First-principles data

Calculations on Li2Pt3Ge (lithium platinum germanide) in #164 with DFT (r2SCAN) yield a ΔE_f of -0.62 eV/atom. Calculations on CsPO3 in P-421c with DFT (r2SCAN) yield a ΔE_f of -2.44 eV/atom. When CsPO3 (P21/c) is measured, the formation enthalpy is -1241 kJ/mol (298.15 K, National Bureau of Standards evaluation). Calculations on Ho13Cr5Sb6O42 in P1 with r2SCAN+U yield a ΔE_f of -3.06 eV/atom. With DFT (PBEsol), we obtain for Tl2Sb2O(PO4)2 in #14 a ΔE_f of -1.71 eV/atom.